Computed values

* CoAuTl2Al2 in R-3m, rhombohedral: PBE cell volume per atom 21.7 Å3/atom
* CaGe2 in Cmmm: PBEsol cell volume per atom 22.9 Å3/atom
* SrCaAsI in Pmm2, orthorhombic: PBEsol cell volume per atom 43.1 Å3/atom
* FeVO4 in Immm: vdW-DF-C09 cell volume per atom 9.2 Å3/atom; vs measured: FeVO4 (Cmcm): volume 11.86 Å³/atom (diffraction)